Computed values

rhombohedral In2BiSe (#166), lattice fixed to that of In2BiTe by GGA-PBEsol → density of states N(E) averaged over approximately E_F ± 0.2 eV 0.468 states/eV per atom, average band velocity magnitude at E_F 7.927 10⁵ m/s
tetragonal Hf2GaSb3 (#115), lattice fixed to that of Hf2SnSb3 by HSE → density of states N(E) averaged over approximately E_F ± 0.2 eV 0.347 states/eV per atom
cubic V6PtGa (#200) by GGA-PBEsol (remark: doubtful) → density of states N(E) averaged over approximately E_F ± 0.2 eV 1.419 states/eV per atom
tetragonal TiHfCN (#119) by WC → density of states N(E) averaged over approximately E_F ± 0.2 eV 0.297 states/eV per atom
hexagonal close-packed rhodium, P = 12 GPa by r²SCAN → density of states N(E) averaged over approximately E_F ± 0.2 eV 1.528 states/eV per atom, Drude plasma energy ħω_p averaged over directions 8.793 eV, in-plane Drude plasma frequency 8.245 eV, free-carrier plasma energy in the c direction 9.796 eV, direction-averaged ρλ 3.596 10⁻¹⁶ Ω m², basal-plane ρλ 4.416 10⁻¹⁶ Ω m² [experimental value: Rh (Fm-3m): product of resistivity and mean free path = 4.5 10⁻¹⁶ Ω m² (film, by Fuchs' model, Fuchs-Sondheimer fit of resistivity against thickness); Rh (Fm-3m) at ambient pressure: plasma energy = 4.16 eV (from infrared Drude fit, optical), plasma energy = 5.19 eV (from infrared Drude fit, optical)]
SrHg2Si2 (I4/mmm) by PBEsol+D3(BJ) → density of states N(E) averaged over approximately E_F ± 0.2 eV 0.358 states/eV per atom
trigonal WMoSi2C4 (#156), [0001] axis strained uniaxially by +2% by GGA-PBEsol → density of states N(E) averaged over approximately E_F ± 0.2 eV 0.425 states/eV per atom, energy difference ΔE with respect to the unstrained lattice 5.862 meV atom⁻¹, uniaxial stress (tension positive) 8.218 GPa
fcc silver by GGA-PBEsol → density of states N(E) averaged over approximately E_F ± 0.2 eV 0.263 states/eV per atom, average band velocity magnitude at E_F 14.19 10⁵ m/s, Drude plasma energy ħω_p averaged over directions 9.192 eV, direction-averaged ρλ 8.368 10⁻¹⁶ Ω m² [experimental value: plasma energy = 9.1 eV (Drude model parameter)]
hexagonal YPdP (#194) by vdW-DF3-opt2 (remark: doubtful) → density of states N(E) averaged over approximately E_F ± 0.2 eV 0.364 states/eV per atom
tetragonal Mo2SiP (#99) by AM05 → density of states N(E) averaged over approximately E_F ± 0.2 eV 0.370 states/eV per atom, average band velocity magnitude at E_F 5.037 10⁵ m/s
orthorhombic Cs2Fe4Se3S (#38) by GAM → density of states N(E) averaged over approximately E_F ± 0.2 eV 0.440 states/eV per atom
orthorhombic Sc3Zr (#65) by r²SCAN → density of states N(E) averaged over approximately E_F ± 0.2 eV 1.662 states/eV per atom, average band velocity magnitude at E_F 2.007 10⁵ m/s, Drude plasma energy ħω_p averaged over directions 3.289 eV, direction-averaged ρλ 11.66 10⁻¹⁶ Ω m²
tetragonal ZrTiSn (#129) by r²SCAN → density of states N(E) averaged over approximately E_F ± 0.2 eV 0.904 states/eV per atom, Drude plasma energy ħω_p averaged over directions 3.468 eV, in-plane Drude plasma frequency 4.060 eV, free-carrier plasma energy in the c direction 1.764 eV, direction-averaged ρλ 14.21 10⁻¹⁶ Ω m², basal-plane ρλ 10.43 10⁻¹⁶ Ω m²
Rh4Fe (I4/m) by PBEsol+SOC (remark: not the ground state) → density of states N(E) averaged over approximately E_F ± 0.2 eV 1.279 states/eV per atom, highest spin magnetic moment among all atomic sites 2.842 Bohr magnetons, maximum absolute local orbital moment 0.071 Bohr magnetons
hexagonal Hf3Sn (#194) by HSE → density of states N(E) averaged over approximately E_F ± 0.2 eV 0.600 states/eV per atom
hexagonal TiPdAl (#194) by WC → density of states N(E) averaged over approximately E_F ± 0.2 eV 0.749 states/eV per atom
orthorhombic SnAs3 (#25) by r²SCAN → density of states N(E) averaged over approximately E_F ± 0.2 eV 0.356 states/eV per atom
monoclinic Au3Ag2 (#12), +2.4% (001) biaxial strain, out-of-plane dimension fixed by MGGAC → density of states N(E) averaged over approximately E_F ± 0.2 eV 0.254 states/eV per atom
orthorhombic Fe2Pd4CuPt (#65) by AM05 → density of states N(E) averaged over approximately E_F ± 0.2 eV 0.712 states/eV per atom, DOS spin polarization near E_F -39.67 %, highest spin magnetic moment among all atomic sites 3.207 Bohr magnetons
tetragonal Al3Zr (zirconium trialuminide) (#123), lattice fixed to that of Mg3Zr by rSCAN → density of states N(E) averaged over approximately E_F ± 0.2 eV 0.750 states/eV per atom, average band velocity magnitude at E_F 4.395 10⁵ m/s
cubic V3W5 (#229) by rMS-RPBEl → density of states N(E) averaged over approximately E_F ± 0.2 eV 0.544 states/eV per atom
Ir2Rh2Cu (Cm), at 10 GPa by DFT-LDA → density of states N(E) averaged over approximately E_F ± 0.2 eV 0.906 states/eV per atom
HgScAu2Si2 (P-6m2), +4.5% biaxial strain in the (0001) plane by WC → density of states N(E) averaged over approximately E_F ± 0.2 eV 0.307 states/eV per atom
Mo3Al5 (Cmmm) by WC → density of states N(E) averaged over approximately E_F ± 0.2 eV 0.668 states/eV per atom
cubic Cu (copper) (#225), +1.5% isotropic strain within the (110) plane by HSE12 → density of states N(E) averaged over approximately E_F ± 0.2 eV 0.210 states/eV per atom, average band velocity magnitude at E_F 15.53 10⁵ m/s
tetragonal CaMg2Au2 (#139) by AM05 → density of states N(E) averaged over approximately E_F ± 0.2 eV 0.445 states/eV per atom
cubic ZnPd2In (#225) by r²SCAN → density of states N(E) averaged over approximately E_F ± 0.2 eV 0.340 states/eV per atom, average band velocity magnitude at E_F 10.58 10⁵ m/s, Drude plasma energy ħω_p averaged over directions 8.113 eV, direction-averaged ρλ 8.193 10⁻¹⁶ Ω m²
orthorhombic La3In2 (#71), -3.6% (010) biaxial strain, out-of-plane dimension fixed by GGA-PBEsol → density of states N(E) averaged over approximately E_F ± 0.2 eV 0.800 states/eV per atom, energy difference ΔE with respect to the unstrained lattice 26.13 meV atom⁻¹, direction-averaged in-plane stress σ_ip (positive for tension) -4.165 GPa
ZrRh2Au (P4/mmm), on the lattice of ZrRh2Cu by vdW-DF-cx → density of states N(E) averaged over approximately E_F ± 0.2 eV 0.721 states/eV per atom, average band velocity magnitude at E_F 3.545 10⁵ m/s
monoclinic Ba2N2H (#15), +2% isotropic strain within the (001) plane by HSE → density of states N(E) averaged over approximately E_F ± 0.2 eV 0.153 states/eV per atom
orthorhombic HfAl5 (#65), [001] axis strained uniaxially by -1% by HSE → density of states N(E) averaged over approximately E_F ± 0.2 eV 0.421 states/eV per atom, energy difference ΔE with respect to the unstrained lattice 0.722 meV atom⁻¹, uniaxial stress (tension positive) -1.529 GPa
PtNiAgAl3 (P4mm), on the lattice of PtNiCuAl3 by AM05 → density of states N(E) averaged over approximately E_F ± 0.2 eV 0.278 states/eV per atom